Computed values

HfZrMoN3 (Imm2) by PBEsol → volume 12 Å³ per atom
TaMoC2 (P4/mmm), +2% uniaxial strain parallel to [110] by AM05 → volume 11 Å³ per atom
ScInN2 (P3m1) by PET-OMat-S+D3(BJ) (machine-learned potential) → volume 15 Å³ per atom
PtTa4C4Sn (P3m1), at 3 GPa by PET-MAD-S 1.6 (machine-learned potential) → volume 16 Å³ per atom
wurtzite InN, (10-10) in-plane biaxial strain of -2.25% by PET-MAD-S 1.6+D3(BJ) (machine-learned potential) → volume 15 Å³ per atom; vs measured: unstrained InN (P63mc): volume 15.39 Å³/atom (diffraction)
ordered K0.5Rb0.5YCdAs2 (Cm) by PBEsol → volume 26 Å³ per atom
WCr2Si6 (C222), (001) in-plane biaxial strain of +1% by MACE-MPA-0+D3(BJ) (machine-learned potential) → volume 12 Å³ per atom
cubic BaF2 (Fm-3m), -2% biaxial strain in the (110) plane by MACE-MPA-0 (machine-learned potential) → volume 20 Å³ per atom; vs measured: unstrained BaF2 (Fm-3m): volume 19.86 Å³/atom (diffraction)
t-HfO2, +1.6% uniaxial strain parallel to [100] by r²SCAN → volume 11 Å³ per atom; vs measured: unstrained HfO2 (P21/c): volume 11.53 Å³/atom (diffraction)
Cu3Co2Ni (P-3m1) by PBEsol → volume 11 Å³ per atom
zinc-blende InP, +1% uniaxial strain parallel to [111] by PET-MAD-S 1.6+D3(BJ) (machine-learned potential) → volume 25 Å³ per atom; vs measured: unstrained InP (F-43m): volume 25.41 Å³/atom (diffraction)
B3Al3P5As (Pmm2) by PBE → volume 16 Å³ per atom
Ag2HgSn (F-43m) by PBEsol → volume 20 Å³ per atom
SiGe (Cm) by MACE-MPA-0 (machine-learned potential) → volume 22 Å³ per atom
cubic CsCdCl3 (Pm-3m), (001) in-plane biaxial strain of -3% by PBEsol → volume 27 Å³ per atom; vs measured: unstrained CsCdCl3 (Pm-3m): volume 28.12 Å³/atom (diffraction)
Fe2Au3Ni3 (Pmmm) by PET-OMat-S (machine-learned potential) → volume 14 Å³ per atom